Simulation summary

r²SCAN run on I5Na4Tl [Immm], (010) surface, 13.2 Å film finished: CBM depth below vacuum = 1.94 eV
PBEsol run on AgCl3Mg [R-3], (11-20) surface, 13.0 Å film finished: CBM depth below vacuum = 4.09 eV
LDA run on MgCd2Hg2Te5 [R3m], (11-20) surface, 9.2 Å film finished: CBM depth below vacuum = 4.05 eV
HLE17 run on S2Se4Sn2Zr [Cm], ultrathin sheet, 1 layer (remark: doubtful) finished: CBM depth below vacuum = 6.86 eV
r2SCAN+D3(BJ) run on epsilon-InSe [P-6m2], sheet, 3 layers finished: CBM depth below vacuum = 4.51 eV; vs experiment: InSe (layered, R3m): electron affinity = 4.45 eV (few layers)
GAM run on Hf3Pt2Se10 [C2/m], ultrathin sheet, 2 layers finished: CBM depth below vacuum = 4.54 eV
r²SCAN run on Ga3S2Se, gallium-site cadmium (Cd_{Ga}) (site 4 of 6) in a sheet, 1 in 18 finished: CBM depth below vacuum = 5.55 eV
r²SCAN run on RbKZn2P2 [P-3m1], (11-20) surface, 8.1 Å film finished: CBM depth below vacuum = 1.98 eV
LDA run on Pb5S3Te2 [R-3m], (010) surface, 4.3 Å film finished: CBM depth below vacuum = 3.66 eV
HISS run on ordered Cd0.25Zn0.75Se0.5Te0.5 [R3m], (11-20) surface, 8.4 Å film finished: CBM depth below vacuum = 3.46 eV
HSE12 run on AcBrO [P4/nmm], (100) surface, 10.7 Å film finished: CBM depth below vacuum = 1.31 eV
HSE06 run on BaI4 [P-1], (010) surface, 15.7 Å film finished: CBM depth below vacuum = 4.15 eV
r2SCAN-L run on AgOF [C2/m], (010) surface, 9.6 Å film finished: CBM depth below vacuum = 5.28 eV
PBEsol run on Bi2F8Fe [C2/m], (010) surface, 11.0 Å film finished: CBM depth below vacuum = 3.95 eV
HSE12+SOC run on Br5Na2Tl3, film, in (100) orientation,, about 13 Å thick (on the ordered crystal's own axes), with Cs for the outermost Tl finished: CBM depth below vacuum = 1.28 eV
HSE06 run on NaLuSe2 [R-3m], (11-20) surface, 10.0 Å film finished: CBM depth below vacuum = 2.63 eV